{"compound": "KRbMg4As2S2", "space_group": "C222", "method": "optB88-vdW", "conduction-band effective mass [m_0]": 0.16}
{"compound": "CaPbS2(11-20)", "space_group": "R-3m", "system": "4.1 Å thick film", "method": "DFT-PBE", "remark": "doubtful: it includes the strain energy of another functional's geometry", "surface energy per unit area [J/m2]": 0.43}
{"compound": "Co2NiSi6", "space_group": "P-3m1", "system": "neutral N_i, 36-site supercell", "method": "DFT-PBE", "electronic density of states near the Fermi level (within about 0.4 eV) [states/eV per atom]": 0.225}
{"compound": "ordered Hf0.5Ti0.5S2", "space_group": "Pc", "system": "P_S (site 4 of 4), site fraction 1/16", "method": "optB88-vdW", "remark": "doubtful: the moment doesn't fit the electron count, so bands are partly filled on this k-mesh", "calculated energy separation between the highest filled and lowest empty states [eV]": 0.000}
{"compound": "Hg4ZnTe5", "space_group": "I-4m2", "system": "(100) surface, 7.0 Å film", "method": "DFT (LDA)", "E_vac − E_VBM [eV]": 5.16}
{"compound": "zircon-type ThSiO4", "method": "DFT (LDA)", "calculated band gap [eV]": 4.91}
{"compound": "orthorhombic MoGe2(001)", "system": "4.3 Å thick film", "method": "rev-vdW-DF2", "workfunction [eV]": 4.23}
{"compound": "BN", "space_group": "F-43m", "system": "(110) surface, 7.6 Å film", "method": "r2SCAN+rVV10", "remark": "doubtful: it includes the strain energy of another functional's geometry", "surface energy per unit area [J/m2]": 3.29}
{"compound": "Pt2Al9", "space_group": "P21/c", "system": "(001) surface, 13.2 Å film", "method": "DFT-PBEsol", "average distance from each atom to its closest neighbor [Å]": 2.520, "film thickness (nucleus to nucleus) [Å]": 12.81, "shortest nearest-neighbor distance [Å]": 2.424}
{"compound": "ordered Sc0.5Al0.5N(11-20)", "space_group": "P3m1", "system": "6.7 Å thick film", "method": "DFT (LDA)", "remark": "doubtful: it includes the strain energy of another functional's geometry", "surface energy per unit area [J/m2]": 1.70}
{"compound": "GaS", "space_group": "R-3m", "system": "2D sheet, N = 3 layers", "method": "r2SCAN+rVV10", "E_vac − E_VBM [eV]": 6.03, "experiment": "GaS (P63/mmc): ionisation energy = 6.5 eV"}
{"compound": "MgCdZn2Te4", "space_group": "Cm", "method": "GLLB-SC", "harmonic average of the effective mass of holes over crystal directions [m_0]": 0.269}
{"compound": "ZrGeTe(100)", "space_group": "P4/nmm", "system": "9.6 Å thick film", "method": "DFT-PBE", "calculated band gap [eV]": 0.00, "experiment": "bulk ZrGeTe (tetragonal ZrSiS-type (PbFCl-type), P4/nmm): band gap = 0 eV (metallic, no gap)"}
{"compound": "NiCu2Al(11-20)", "space_group": "P3m1", "system": "8.0 Å thick film", "method": "DFT-PBE", "average distance from each atom to its closest neighbor [Å]": 2.434, "film thickness (nucleus to nucleus) [Å]": 7.046, "shortest nearest-neighbor distance [Å]": 2.331}
{"compound": "Fe3Ge", "system": "(111) slab, roughly 8 angstroms thick", "method": "DFT-PBEsol", "workfunction [eV]": 4.78}
{"compound": "ZrMoP2", "space_group": "Imm2", "method": "PET-OMat-S (machine-learned potential)", "bulk modulus K [GPa]": 157}
{"compound": "InGaAl3As5", "space_group": "R3m", "system": "(11-20) surface, 6.2 Å film", "method": "DFT (LDA)", "remark": "doubtful: it includes the strain energy of another functional's geometry", "surface energy per unit area [J/m2]": 0.83}
{"compound": "KMnFeAs2", "space_group": "Cmme", "method": "DFT (LDA)", "remark": "doubtful: it includes the strain energy of another functional's geometry", "enthalpy of formation [eV/atom]": -0.32}
{"compound": "Hg2SiO4", "space_group": "Fddd", "system": "Ga_Si, site fraction 1/4", "method": "PBE+D3(BJ)", "total spin magnetic moment of the cell [μ_B]": 0.985, "largest local spin magnetic moment μ_spin [μ_B]": 0.081}
{"compound": "LaYO3", "space_group": "P3m1", "system": "(11-20) surface, 7.6 Å film", "method": "HSE06@PBE", "electron affinity (EA) [eV]": 1.10}
{"compound": "TlSe-type TlInS2(100)", "system": "15.5 Å thick film", "method": "DFT-r2SCAN", "calculated band gap [eV]": 1.39, "experiment": "bulk TlInS2 (C2/c): band gap = 2.2 eV (indirect)"}
{"compound": "blue gold (AuIn2)", "system": "(111) face, 11.3 Å thick film", "method": "DFT-PBEsol", "surface energy per unit area [J/m2]": 0.67}
{"compound": "ScVS2Se2", "space_group": "P3m1", "system": "As substituting for S (next to 3 V), 1 in 8", "method": "PBE+D3(BJ)", "cell parameter a [Å]": 3.373, "unit cell dimension c [Å]": 12.27, "mean dopant-site bond length (CN = 3) [Å]": 2.495, "relative change in mean atomic volume [%]": 0.910}
{"compound": "Li3GaIn2O6", "space_group": "C2/m", "method": "MACE-MPA-0 (machine-learned potential)", "volume per atom [Å3/atom]": 10.6}